DFT results

formula	space group	system	observed	theory	remark	result
Co2NiPt2CuAl6	Pmm2	-	-	PET-OMat-S (machine-learned potential)	-	energy of formation -0.7 eV per atom
rock salt InN	-	-	bulk modulus 163 GPa (rock-salt, high-pressure phase, zero-pressure value, energy-dispersive XRD)	LAK	-	bulk modulus 166 GPa
BaSiN2	Cmce	(001) facet, d_slab = 7.6 Å	-	PBEsol	-	electron affinity 1.4 eV
PtAu	R-3m	(10-10) facet, d_slab = 4.9 Å	-	PET-MAD-S 1.6 (machine-learned potential)	-	surface energy 1.3 J/m²
AuAsP2Se7	C2	ultrathin sheet, 1-layer	-	PBE+D3(BJ)	doubtful	hole mass (harmonic mean over directions) 0.617 m_e
ordered In0.5Ga0.5Bi	P-4m2	(001) facet, d_slab = 14.4 Å	-	WC	doubtful: it includes the strain energy of another functional's geometry	surface energy 0.3 J/m²
WCoAl	P3112	(0001) facet, d_slab = 10.7 Å	-	LDA	-	mean distance to the nearest neighbour 2.480 Å; distance between the film's outermost nuclei 9.294 Å; shortest distance between two atoms 2.392 Å
PdTa2Se5	Cmcm	-	-	r²SCAN+D3(BJ)	-	volume 23 Å³ per atom
Pb7S2Te5	C2/m	neutral S self-interstitial (S_i), simulation box of 42 atoms	-	PBEsol	-	largest shift of a host atom 1.020 Å
rock salt ZrN	-	-	-	PBE	-	density of states within about 0.2 eV of the Fermi level 0.327 states/eV per atom; mean Fermi velocity 10.34 10⁵ m/s
HfSSe	P3m1	sheet, 1 layer	-	PBE	-	ionization potential 5.7 eV
AsSbSeTe2	Imm2	-	-	PBEsol	-	density 6.615 g/cm³; mean distance to the nearest neighbour 2.860 Å; lattice constant a 3.968 Å; lattice constant b 5.968 Å; lattice constant c 22.51 Å; mean distance from As to its 6 nearest neighbours 2.905 Å
WSTe	R3m	sheet, 4 layers	-	r2SCAN	doubtful	work function 5.9 eV
PtTe2	P-3m1	(10-10) surface, 7.0 Å film	PtTe2 (1T monolayer, P-3m1): band gap 0.51 eV (monolayer, film, scanning tunneling spectroscopy)	WC	-	computed band gap 0.0 eV
InGaAs2	P3m1	neutral As vacancy (next to 1 Ga and 3 In), 36-atom cell, from the pure elements	-	MACE-MPA-0 (machine-learned potential)	-	defect formation energy 1.7 eV
NbSn2Se6	C2/m	-	-	PET-OMat-S (machine-learned potential)	doubtful: it includes the strain energy of another functional's geometry	energy of formation -0.4 eV per atom
InGaSSe	R3m	sheet, 1 layer	-	PET-OMAD-S+D3(BJ) (machine-learned potential)	-	energy of formation -0.5 eV per atom
Hf2GaSb3	P-4m2	-	-	PBEsol	-	density of states within about 0.4 eV of the Fermi level 0.366 states/eV per atom
B4 MgS	-	(10-10) facet, d_slab = 10.5 Å	-	LDA	-	computed smallest direct gap 3.158 eV
GaAl2Sb3	Imm2	(010) facet, d_slab = 6.5 Å	-	PBEsol	-	surface energy 0.7 J/m²
HfNb2CN2	Imm2	(010) surface, 8.8 Å film	-	PBEsol	-	work function 2.9 eV
Fe6SnGe2Si3	P3m1	-	-	PBEsol	-	density of states within about 0.4 eV of the Fermi level 0.870 states/eV per atom; spin polarisation near the Fermi level -60.69 %; largest spin moment on one atom 1.149 μB; energy of mixing from Fe2GeSi and Fe2SnSi in the P-6m2 structure 3.948 meV/atom
CoFe	P-6m2	(11-20) facet, d_slab = 4.8 Å	-	PBEsol	-	density of states within about 0.2 eV of the Fermi level 1.092 states/eV per atom; spin polarisation near the Fermi level -60.79 %
ordered In0.5Al0.5Sb	R3m	(11-20) facet, d_slab = 6.7 Å	-	PBE	-	electron affinity 4.7 eV